Simulation summary

| Compound | Symmetry | System | Functional | Remark | Result | lab value |
|---|---|---|---|---|---|---|
| Ga3AlP3As (0 1 0) surface | Cm, monoclinic | film thickness 9.8 Å | PBE | - | mean nearest-neighbour distance 2.375 Å; slab thickness between the outermost nuclei 8.521 Å; min. internuclear distance 2.333 Å | - |
| InTe | P-6m2, hexagonal | neutral Va_Te (site 2 of 2), Te-rich limit, 32-atom supercell | SevenNet-0+D3(BJ) (machine-learned potential) | - | energy of formation 1.67 eV | - |
| ordered Ta0.5Nb0.5Se4 (1 0 0) surface | P422, tetragonal | film thickness 5.9 Å | r²SCAN | - | DOS near E_F (about ±0.2 eV) 0.335 states/eV per atom | - |
| Ca2Cl3F | Pn-3m, cubic | - | PBEsol | - | harmonic average of the effective mass of holes over crystal directions 0.897 m_0; highest Γ-point phonon frequency of the simulation cell 264.6 cm⁻¹ | - |
| L10 NiPt | P4/mmm | (110) surface, 9.5 Å film | PBEsol | - | mean nearest-neighbour distance 2.564 Å; slab thickness between the outermost nuclei 7.538 Å; min. internuclear distance 2.539 Å | - |
| Mn2FeSn | Ama2 | - | RPBE | - | net spin moment 1.35 μB/atom | Mn2FeSn (alloy, P63/mmc): saturation moment per atom = 1.045 μB (5 K, neutron powder diffraction) |
| ZnSiN2 | P3m1, trigonal | O_N (next to 3 Si and 1 Zn), 1 in every 18 substituted | revPBE | - | calculated occupied-unoccupied gap 0.000 eV | - |
| rocksalt TiN | Fm-3m, cubic | - | MACE-MPA-0 (machine-learned potential) | - | atomic volume 9.5 Å^3/atom | volume = 9.51 Å³/atom (diffraction) |
| TaReS2Te2 (1 1 0) surface | Imm2, orthorhombic | film thickness 15.3 Å | r²SCAN | doubtful: it includes the strain energy of another functional's geometry | surface energy per unit area 0.46 J m-2 | - |
| InGaSb2 | P3m1 | (11-20) surface, 6.7 Å film | PBE+D3 | - | valence band maximum below the vacuum level 4.81 eV | - |
| RuCoAl2 | P4/mmm, tetragonal | neutral Ru_Co, 32 atoms/cell | PBEsol | - | DOS near E_F (about ±0.4 eV) 0.570 states/eV per atom | - |
| TiNiGe | Pnma | (100) surface, 6.1 Å film | LDA | - | surface energy per unit area 2.62 J m-2 | - |